Computed values

Compound & Space group & System & Theory & Remark & Result & experimental value \\
\hline
InSbSe$_4$ & No. 12 & - & HSE06 hybrid DFT & - & calculated band-gap energy 0.00 eV & - \\
HfV2In4 & I4/mmm & - & DFT-LDA & - & DOS near E$_F$ (about ±0.4 eV) 0.696 states/eV per atom & - \\
4H-silicon carbide & No. 186 & - & non-SCC DFTB (tight binding) & - & mean atomic volume 10.5 A^3/atom & SiC (R3m): volume 10.33 Å³/atom (diffraction) \\
TiAs & P4/nmm & - & PBEsol+DMFT & - & largest persistent d-electron local moment in the paramagnet 0.189 μ_B; largest equal-time local magnetic moment of any d shell 1.621 μ_B; mass enhancement factor 1.223 & - \\
SnGe$_2$STe$_2$ & No. 156 & - & GGA-PBEsol & - & harmonic average of the effective mass of holes over crystal directions 0.113 mₑ; G$_{VRH}$ 29.75 GPa; polycrystalline Young's modulus (Hill) 72.98 GPa; elastic stiffness coefficient c$_{11}$ 99.05 GPa; elastic stiffness coefficient c$_{12}$ 24.46 GPa & - \\
GaAlS2Se & Cm & - & GGA-PBEsol & - & harmonic average of the effective mass of holes over crystal directions 0.965 mₑ; G$_{VRH}$ 21.76 GPa; polycrystalline Young's modulus (Hill) 53.51 GPa; Poisson's ratio from the Hill-averaged bulk and shear moduli 0.230; longitudinal sound velocity v$_l$ (polycrystalline) 4.177 km/s & - \\
AlInCuLiS$_4$ & No. 82 & - & HSE06 hybrid DFT & - & max. Γ phonon freq. (computed cell) 427.8 cm-1 & - \\
Ga2AlSbAs2 & Cm & - & GW (G0W0 from r2SCAN) & - & calculated band-gap energy 1.63 eV & - \\
Y3AuAl3Ge2 & P-62m & - & PET-MAD-S 1.6 (machine-learned potential) & - & lowest zone-center optical phonon frequency (negative if imaginary) 74.34 cm-1 & - \\
Na$_2$RbP & No. 59 & keeping the CsNa$_2$P lattice & r2SCAN+D3(BJ) & - & calculated band-gap energy 0.45 eV & - \\
SnAgLi$_2$ & No. 216 & - & vdW-DF2 & - & mean atomic volume 19.6 A^3/atom & volume 17.58 Å³/atom (diffraction) \\
VAlCl$_6$ & No. 148 & - & PET-OMat-S (machine-learned potential) & - & formation energy -1.44 eV atom⁻¹ & - \\
germanium carbide & No. 166 & +1.5% isotropic strain within the (10$\bar{1}$0) plane & GFN1-xTB (tight binding) & - & E$_{strained}$ − E$_{unstrained}$ 5.997 meV per atom; half-trace of the in-plane stress tensor (compression negative) 4.806 GPa & - \\
CrMo2Fe6Si3 & Immm & - & MACE-MPA-0 (machine-learned potential) & - & G$_{VRH}$ 75.64 GPa; polycrystalline Young's modulus (Hill) 206.5 GPa; max. Γ phonon freq. (computed cell) 344.1 cm-1; Poisson's ratio from the Hill-averaged bulk and shear moduli 0.365; longitudinal sound velocity v$_l$ (polycrystalline) 6.667 km/s; S-wave velocity of the polycrystalline material 3.076 km/s & - \\
TiNbB$_4$ & No. 191 & - & r2SCAN meta-GGA & - & DOS near E$_F$ (about ±0.2 eV) 0.236 states/eV per atom; intraband plasma frequency ω$_p$ (isotropic average) 6.826 eV; ħω_p,ab 6.848 eV; intraband plasma energy for polarisation parallel to the c axis 6.783 eV; orientation-averaged ρλ product 8.806 10⁻¹⁶ Ω m²; basal-plane resistivity scaling figure of merit (ρ$_{0λ}$) 8.760 10⁻¹⁶ Ω m² & - \\
CuAu-ordered AlGaN$_2$ & - & - & PET-OMat-S (machine-learned potential) & - & average lattice thermal conductivity at 300 K 124.4 W/m·K; 300 K lattice thermal conductivity (LTC) transverse to the c axis 138.8 W/m·K; lattice thermal conductivity parallel to c (300 K) 95.49 W/m·K; Tr(κ$_L$)/3 at 300 K with zero isotopic mass variance 132.5 W/m·K & - \\
LiRuBi2O6 & R3 & - & SevenNet-l3i5 (machine-learned potential) & not the ground state & elastic stiffness coefficient c$_{44}$ 28.83 GPa; Poisson's ratio from the Hill-averaged bulk and shear moduli 0.244; longitudinal sound velocity v$_l$ (polycrystalline) 3.380 km/s; S-wave velocity of the polycrystalline material 1.968 km/s; Debye temperature (elastic) 275.3 K & - \\
AlIn$_5$P$_4$As$_2$ & No. 156 & - & GGA-PBEsol & - & elastic stiffness coefficient c$_{13}$ 35.44 GPa; elastic stiffness coefficient c$_{33}$ 130.6 GPa; elastic stiffness coefficient c$_{44}$ 25.82 GPa; Poisson's ratio from the Hill-averaged bulk and shear moduli 0.293; theoretical Vickers hardness (H$_v$, empirical model) 4.759 GPa; longitudinal sound velocity v$_l$ (polycrystalline) 4.748 km/s & - \\
Ru$_4$Sr$_2$Si$_2$AsP & No. 38 & uniaxial [010] strain of -3% & r2SCAN meta-GGA & - & DOS near E$_F$ (about ±0.2 eV) 0.445 states/eV per atom; uniaxial stress σ (positive in tension) -7.572 GPa & - \\
GaAsS4 & I-4 & - & GGA-PBEsol & - & calculated band-gap energy 1.51 eV & - \\
In$_2$Au$_3$Ni & No. 164 & - & GGA-PBEsol & - & calculated band-gap energy 0.00 eV & - \\
ScTiInAl & I4/mmm & - & r2SCAN meta-GGA & - & mean atomic volume 19.3 A^3/atom & - \\
Al$_2$GaP$_3$ & No. 157 & - & GGA-PBEsol & without LO-TO splitting & highest phonon wavenumber at q = 0 (without LO–TO splitting) 435 cm-1 & - \\
YIr4In & F-43m & - & GGA-PBEsol & - & lowest zone-center optical phonon frequency (negative if imaginary) -59.08 cm-1 & - \\
SnZn$_2$GeN$_4$ & No. 82 & - & WC & - & mean atomic volume 12.3 A^3/atom & - \\
TiNbSe4 & P2/m & -2% biaxial strain in the (001) plane & HSE06+D3(BJ) & - & lowest zone-center optical phonon frequency (negative if imaginary) 130.0 cm-1 & - \\
RuV & No. 123 & - & r2SCAN meta-GGA & - & formation energy -0.28 eV atom⁻¹ & - \\
Be$_4$Si$_3$CN$_8$ & No. 5 & uniaxial [001] strain of -1.2% & PET-OMAD-S (machine-learned potential) & - & E$_{strained}$ − E$_{unstrained}$ 1.697 meV per atom; uniaxial stress σ (positive in tension) -5.637 GPa & - \\
Nb4C2SiSn & P-6m2 & - & r2SCAN meta-GGA & - & DOS near E$_F$ (about ±0.2 eV) 0.469 states/eV per atom & - \\
InGaZnO4 & R3m & - & r2SCAN meta-GGA & - & calculated band-gap energy 1.72 eV & InGaZnO4 (phase not stated): band gap 3.4 eV \\
Zn$_4$MgSe$_5$ & No. 119 & -1.5% isotropic strain within the (001) plane & LDA+U & - & calculated smallest direct gap 1.611 eV & - \\
Cu$_2$BaP$_4$ & No. 139 & - & r2SCAN+SOC & - & mean atomic volume 19.0 A^3/atom & - \\